LDA predicts that Zr2PtAu [P4/mmm] has a density of electronic states g(E) within roughly 0.2 eV on either side of the Fermi level of 0.989 states/eV per atom and a mean Fermi speed of 5.202 10⁵ m/s.

vdW-DF-cx predicts that Na2LiInBr4Cl2 [P1] (remark: doubtful: it includes the strain energy of another functional's geometry) has an energy of mixing ΔE_mix (reference states: Na2LiInBr6 and Na2LiInCl6, both in space group R3) of 0.295 meV/atom.

HSE06 predicts that RbLi2SeCl [I4mm] has a ρ of 2.889 g/cm3, an average distance from each atom to its closest neighbor of 2.697 Å, a cell length a of 4.248 Å, a lattice parameter c of 13.62 Å and a mean Rb-site bond distance (CN = 20) of 3.921 Å.

MACE-MPA-0 (machine-learned potential) gives Al2InGaPSb3 [Amm2] a polycrystalline longitudinal sound velocity of 4.181 km s⁻¹, an isotropic aggregate V_S of 2.220 km s⁻¹ and an elastic-constant Debye temperature T_D of 240.4 K.

HSE06 predicts that Mg4HgSTe4 [R3m] (at the lattice parameters of Cd4HgSTe4) has a calculated E_g of 1.3 eV.

HSE06 predicts that beta-cristobalite SiO2 [I-42d] (biaxial ε_∥ = +1.5%, (110) plane) has a calculated minimum direct band gap of 7.458 eV, a total energy per atom referenced to zero strain of 1.911 meV/atom and a mean biaxial stress (tension positive) of 1.356 GPa. Experimentally, unstrained SiO2 (P42/mnm) has an optical gap of 8.75 eV (single crystal, 290 K, optical absorption threshold).

SevenNet-0 (machine-learned potential) gives CaSc2AlO [P4/mmm] (remark: without LO-TO splitting) a highest-frequency Γ mode without LO–TO splitting of 305 cm^-1.

HSE06 gives LiLa2AuO2Te2 [P-4m2] (at the lattice parameters of LiLa2AuO2Se2) a calculated E_g of 2.2 eV.

r2SCAN gives IrSbP [P21/c] (+3% biaxial strain in the (001) plane) an atomic volume of 20 A^3/atom.

PBEsol predicts that Sr2GeO4 [I4/mmm] (biaxial ε_∥ = +1%, (001) plane) has a calculated E_g of 2.7 eV.

r2SCAN gives La3BiS3 [C2/m] (remark: without LO-TO splitting) a highest-frequency Γ mode without LO–TO splitting of 309 cm^-1.

r2SCAN+SOC predicts that Cu2Zn4AlSi [P-6m2] has a density of electronic states g(E) within roughly 0.2 eV on either side of the Fermi level of 0.271 states/eV per atom.